{"formula": "tetragonal Fe2CoPd", "sg": "P4/mmm, No. 123", "xc": "DFT-PBE", "remark": "doubtful", "average Fermi velocity [10⁵ m/s]": 3.528}
{"formula": "NbMoS4", "case": "sheet", "xc": "DFT-PBEsol", "formation enthalpy [eV per atom]": -1.03}
{"formula": "TaSi5C2Ge4", "sg": "Pm", "xc": "PET-MAD-S 1.6 (machine-learned potential)", "remark": "without LO-TO splitting", "top zone-centre optical mode [cm^-1]": 901}
{"formula": "B2 FeRh", "sg": "Pm-3m", "experiment": "Young's modulus = 170 GPa (measured Young's modulus)", "xc": "MACE-MPA-0 (machine-learned potential)", "shear modulus (VRH average) [GPa]": 59.65, "VRH Young's modulus [GPa]": 162.6, "C11 [GPa]": 229.5, "C12 [GPa]": 182.4, "C44 [GPa]": 109.1, "Poisson's ratio (Hill)": 0.363}